Computed values

Compound, Space group, Case, expt., Method, Remark, Electron band mass [mₑ]
ordered InP0.75As0.25, "Cm, No. 8", -, -, PBEsol, doubtful: the gap is so narrow that the bands may be inverted, 0.03
Y2GaAlO6, "P-6m2, No. 187", keeping the Sc2GaAlO6 lattice, -, mBJ, -, 0.62
cubic SrTiO3, Pm-3m, "-4.5% biaxial strain in the (111) plane, other dimensions held", "SrTiO3 (Pm-3m): electron mass 1.5 mₑ (a cyclotron mass, at a low temperature, by quantum oscillations, on electron-doped single crystals)", PBE, -, 0.51
cubic CsO4Cl, -, -, -, PBE, -, 0.57
Cu3TeS3Cl, R3m, +1% biaxial strain in the (0001) plane, -, r2SCAN, -, 0.63
SrMg2As2, P-3m1, -, -, PBE, -, 0.36
Na6PbWO8, "P2, No. 3", -, -, PBEsol, -, 0.63
NiBi2HfO6, R3, -, -, PBEsol+U, -, 0.64
SnGe2SiO8, "Cmmm, No. 65", -, -, SCAN, -, 0.27
calcite calcium carbonate, "R-3c, No. 167", "(0001) plane strained biaxially by +1.6%, remaining dimensions unchanged", -, r2SCAN, -, 1.71
CdZn2S2Se, "P3m1, No. 156", "(0001) plane strained biaxially by +2.4%, remaining dimensions unchanged", -, PBE+D3(BJ), -, 0.13
cubic strontium magnesium tungstate, -, at a pressure of 2 GPa, -, LDA, doubtful, 1.05
Ga5P2As2Sb, "Cm, No. 8", +2% isotropic strain within the (001) plane, -, PBEsol, -, 0.04
Zr2PdPtGeSi, "Pmm2, No. 25", -, -, PBE, -, 0.80
orthorhombic barium indate, -, [100] axis strained uniaxially by +2%, -, WC, -, 0.24
BiAs3Se3Te3, -, sheet, -, rSCAN, doubtful, 0.13